Calculated properties

TaV4CN4 in P3m1 / revPBE / electronic density of states near the Fermi level (within about 0.2 eV) 0.426 states/eV per atom
L12 Fe$_{3}$Ge, ε = -1.5% along [110], all other strain components zero / PBEsol / electronic density of states near the Fermi level (within about 0.2 eV) 0.768 states/eV per atom / average band velocity magnitude at E$_{F}$ 2.354 10⁵ m/s / spin polarisation of the electronic states near the Fermi level -60.96 % / maximum site-projected spin moment 2.091 μ_B / energy relative to the unstrained structure 3.141 meV per atom / tension-positive uniaxial stress -5.476 GPa [experimental value: unstrained Fe3Ge (Pm-3m): ordered moment 2.2 μB (for Fe, by magnetisation measurements)]
Sn4C3Ge in P3m1 / LAK / electronic density of states near the Fermi level (within about 0.2 eV) 0.209 states/eV per atom
VGe2As in R3m / PBEsol / electronic density of states near the Fermi level (within about 0.2 eV) 0.642 states/eV per atom / average band velocity magnitude at E$_{F}$ 2.843 10⁵ m/s
rhombohedral HgPtO$_{2}$ in R$\bar{3}$m, No. 166 / LAK / electronic density of states near the Fermi level (within about 0.2 eV) 0.830 states/eV per atom / average band velocity magnitude at E$_{F}$ 3.569 10⁵ m/s
orthorhombic NbWO$_{4}$ in Cmmm, No. 65, at 2 gigapascals / PBEsol / electronic density of states near the Fermi level (within about 0.2 eV) 0.487 states/eV per atom
monoclinic ordered Hf$_{0.5}$Ti$_{0.5}$Ge in P2$_{1}$/m, No. 11, with the lattice vectors of HfTiSi$_{2}$ / LDA / electronic density of states near the Fermi level (within about 0.2 eV) 0.242 states/eV per atom
trigonal In$_{2}$AlAsBi$_{2}$ in P3m1, No. 156, at 2 gigapascals / r²SCAN / electronic density of states near the Fermi level (within about 0.2 eV) 0.045 states/eV per atom
hcp strontium / r²SCAN / electronic density of states near the Fermi level (within about 0.2 eV) 1.264 states/eV per atom / average band velocity magnitude at E$_{F}$ 3.344 10⁵ m/s
TiTaN2 in P-3m1 / PBEsol / electronic density of states near the Fermi level (within about 0.2 eV) 0.549 states/eV per atom / average band velocity magnitude at E$_{F}$ 3.501 10⁵ m/s
PdNi3SiGe3 in Pm, +3.6% uniaxial strain along [100] / PW91 / electronic density of states near the Fermi level (within about 0.2 eV) 0.318 states/eV per atom
trigonal CoMnNi in P3m1, No. 156 / PBEsol (remark: doubtful) / electronic density of states near the Fermi level (within about 0.2 eV) 1.697 states/eV per atom / average band velocity magnitude at E$_{F}$ 2.500 10⁵ m/s / direction-averaged ω$_{p}$ 5.997 eV / ħω_p,ab 6.500 eV / ω$_{p}$ ∥ c 4.836 eV / direction-averaged ρλ 4.193 10⁻¹⁶ Ω m²
MnCoNi6 in P4/mmm, +3% shear strain between [100] and [001] / PBE / electronic density of states near the Fermi level (within about 0.2 eV) 1.169 states/eV per atom / spin polarisation of the electronic states near the Fermi level -64.35 % / maximum site-projected spin moment 3.388 μ_B / energy relative to the unstrained structure 4.092 meV per atom / shearing stress (τ) 3.887 GPa
NbTe4W in P-6m2, no. 187, +2% biaxial strain parallel to (0001), zero out-of-plane strain / rev-vdW-DF2 / electronic density of states near the Fermi level (within about 0.2 eV) 0.556 states/eV per atom / energy relative to the unstrained structure 8.609 meV per atom / half-trace of the in-plane stress tensor (compression negative) 2.703 GPa
rhombohedral NbSTe in R3m, No. 160 / rVV10 / electronic density of states near the Fermi level (within about 0.2 eV) 1.071 states/eV per atom / average band velocity magnitude at E$_{F}$ 1.883 10⁵ m/s
PbSiSb2 in R3m / vdW-DF-C09 / electronic density of states near the Fermi level (within about 0.2 eV) 0.307 states/eV per atom / average band velocity magnitude at E$_{F}$ 5.212 10⁵ m/s